Computed values

## CaGe2O8Pb3 [C2], +0.5% uniaxial strain along [010]
hybrid DFT (HSE06) results
calculated band gap: 4.0 eV

## Co4Cu3Si [I4/mmm]
PET-OMat-S (machine-learned potential) results
isotropic shear modulus μ (Hill approximation): 63.01 GPa
VRH-averaged elastic modulus E: 169.0 GPa
c11: 323.4 GPa
c12: 50.95 GPa
c13: 164.4 GPa
c33: 192.6 GPa

## C4Nb2TiW [R3m]
DFT (r2SCAN) results
mass density: 9.001 g cm⁻³
nearest-neighbor distance averaged over all atoms: 2.196 Å
lattice parameter along the a axis: 3.119 Å
c: 30.59 Å
average Ti-site bond length (6 nearest neighbors): 2.187 Å

## Nb3Pd [Pm-3n]
DFT (r2SCAN) results
ΔE_f: -0.2 eV per atom

## MgNb6Pd3 [Amm2]
DFT (r2SCAN) results
volume per atom: 17 Å^3/atom

## skippenite (Bi2Se2Te) [R-3m], +3% biaxial strain in the (11-20) plane
rev-vdW-DF2 results
electron band mass: 0.12 mₑ

## zinc aluminate spinel [Fd-3m], -1% uniaxial strain along [110]
DFT (r2SCAN) results
remark: doubtful
directionally averaged hole effective mass (harmonic mean): 1.018 mₑ

## Cs2SiF6 [Fm-3m]
DFT-LDA results
orientationally averaged electronic relative permittivity ε_r,∞: 2.072
n_avg (long-wavelength limit, mean over directions): 1.440
signed birefringence (n_ε − n_ω): 0.000
experiment: refractive index 1.391 (cubic, at 589 nm)

## Al4FeSc2Si2 [I4/mmm]
SevenNet-l3i5 (machine-learned potential) results
isotropic shear modulus μ (Hill approximation): 42.83 GPa
VRH-averaged elastic modulus E: 112.5 GPa
c11: 156.4 GPa
c12: 66.31 GPa
c13: 70.35 GPa
c33: 182.2 GPa

## Al3CuRh4 [R-3m]
DFT (PBEsol) results
average DOS within approximately ±0.2 eV of the Fermi level: 0.367 states/eV per atom

## Cu7V [Fm-3m]
DFT (r2SCAN) results
mass density: 8.565 g cm⁻³
nearest-neighbor distance averaged over all atoms: 2.571 Å
lattice parameter along the a axis: 7.271 Å
average Cu-site bond length (12 nearest neighbors): 2.571 Å

## brannerite-type zinc metavanadate, -2% uniaxial strain along [001]
HSE12 results
calculated minimum direct band gap: 4.067 eV
experiment: unstrained ZnV2O6 (C2/m): smallest direct gap 2.6 eV (powder, diffuse reflectance)

## CO2Ti6 [P-31m]
PET-MAD-S 1.6 (machine-learned potential) results
isotropic shear modulus μ (Hill approximation): 85.76 GPa
VRH-averaged elastic modulus E: 221.8 GPa
c11: 294.6 GPa
c12: 126.7 GPa
c13: 115.8 GPa
c33: 303.3 GPa

## alpha-quartz silicon dioxide, +1.5% shear strain between [0001] and [11-20]
GLLB-SC results
remark: doubtful: the differences between the cells may be largely numerical noise or rounding
electron band mass: 0.55 mₑ
experiment: SiO2 (amorphous): electron mass 0.5 m_e (film, tunnelling effective mass, thermally grown thin oxide, Fowler-Nordheim tunnelling)

## Au7CuPd [P-31c]
DFT (r2SCAN) results
mass density: 17.12 g cm⁻³
nearest-neighbor distance averaged over all atoms: 2.803 Å
lattice parameter along the a axis: 4.995 Å
c: 13.90 Å

## Ti4W5 [P-3m1]
EAM (force field) results
B_0: 222 GPa

## Ga5La3Ni [P-62m]
PET-OMat-S (machine-learned potential) results
c44: 50.42 GPa
Poisson's ratio from the Hill-averaged bulk and shear moduli: 0.316
speed of sound (longitudinal, polycrystalline): 3.761 km s⁻¹
shear sound speed (polycrystalline): 1.952 km s⁻¹
θ_D^el: 230.9 K

## BaSnBi2 [Cmcm], +3% biaxial strain in the (100) plane, other dimensions held
DFT (r2SCAN) results
nearest-neighbor distance averaged over all atoms: 3.336 Å
min. Ba–1NN distance: 3.618 Å
first-shell Ba bond distance (max.): 4.496 Å

## NiTa7 [I4/mmm], at 1.5 GPa
MS-PBEl results
calculated band gap: 0.0 eV

## Al2K2S3Te [C2]
PBEsol+D3(BJ) results
remark: doubtful: it includes the strain energy of another functional's geometry
ΔE_f: -1.2 eV per atom

## Al3Co2Ta [P4/mmm]
DFT (PBEsol) results
volume per atom: 13 Å^3/atom

## Al6As3GaP4 [R3m], -1.6% biaxial strain in the (0001) plane
PET-MAD-S 1.6 (machine-learned potential) results
energy relative to the unstrained structure: 6.067 meV atom⁻¹
average in-plane stress (tensile positive): -2.871 GPa

## HfNbCS [P-3m1]
DFT (PBEsol) results
volume per atom: 14 Å^3/atom

## magnesium telluride (MgTe) [P42/mnm], -1% uniaxial strain along [100]
vdW-DF-C09 results
calculated band gap: 2.5 eV
experiment: unstrained MgTe (phase not stated): band gap 3.6 eV

## C4Cl4S3 [P-1], at 3 GPa
rVV10 results
volume per atom: 18 Å^3/atom
experiment: C4Cl4S3 (P-1) at ambient pressure: volume 21.18 Å³/atom (180 K, diffraction)

## MoPt2Se5Te [Cm], +0.75% uniaxial strain along [010]
r²SCAN+rVV10 results
lattice parameter along the a axis: 6.151 Å
b-axis length: 11.22 Å
c: 6.404 Å
mass density: 7.998 g cm⁻³
nearest-neighbor distance averaged over all atoms: 2.483 Å
min. Mo–1NN distance: 2.385 Å

## WCo2Ni [P4/mmm]
PET-OMat-S (machine-learned potential) results
c44: 131.9 GPa
Poisson's ratio from the Hill-averaged bulk and shear moduli: 0.305
speed of sound (longitudinal, polycrystalline): 5.567 km s⁻¹
shear sound speed (polycrystalline): 2.946 km s⁻¹
θ_D^el: 431.8 K

## VCo5Ga6 [Immm], +1% biaxial strain in the (010) plane
DFT (r2SCAN) results
calculated band gap: 0.0 eV

## CdClCs2I3 [Immm]
DFT (PBEsol) results
isotropic shear modulus μ (Hill approximation): 4.62 GPa
VRH-averaged elastic modulus E: 12.55 GPa
Poisson's ratio from the Hill-averaged bulk and shear moduli: 0.358
speed of sound (longitudinal, polycrystalline): 2.163 km s⁻¹
shear sound speed (polycrystalline): 1.017 km s⁻¹

## Hf2ZrSiC4 [P3m1], P3m1 order with 10% unlike pairs
DFT (PBEsol) results
volume per atom: 14 Å^3/atom

## BiIn2IrO8 [Cmmm], -0.8% biaxial strain in the (001) plane
DFT (r2SCAN) results
lattice parameter along the a axis: 6.692 Å
b-axis length: 6.872 Å
c: 6.593 Å
mass density: 8.313 g cm⁻³
nearest-neighbor distance averaged over all atoms: 2.011 Å
min. In–1NN distance: 2.122 Å

## Hg3Te4Zn [Amm2]
DFT-LDA results
volume per atom: 32 Å^3/atom